Computed values

[r²SCAN] MgPt7 in Fm-3m: formation energy per atom = -0.35 eV atom⁻¹ [lab value: formation enthalpy = -211.2 kJ/mol (powder, 298 K, solution calorimetry in liquid tin)]
[r²SCAN] CaO9W3 in P2_1/m: theoretical density = 7.41 g/cc, formation energy ΔEcp relative to the most competing phases = 22 meV atom⁻¹, crystal binding energy relative to isolated atoms = 6.47 eV atom⁻¹, DOS at EF = 0.18 per eV per atom
[the RPA on the spins' coupling (on r2SCAN+U's orbitals)] BaO8V3 in P2_1/m (remark: too small to rank the orders): FM stabilisation energy in the random-phase approximation (RPA) = -1 meV per magnetic atom
[r²SCAN] Cr3Si-type HgTi3, (211) surface: vacuum work function = 3.75 eV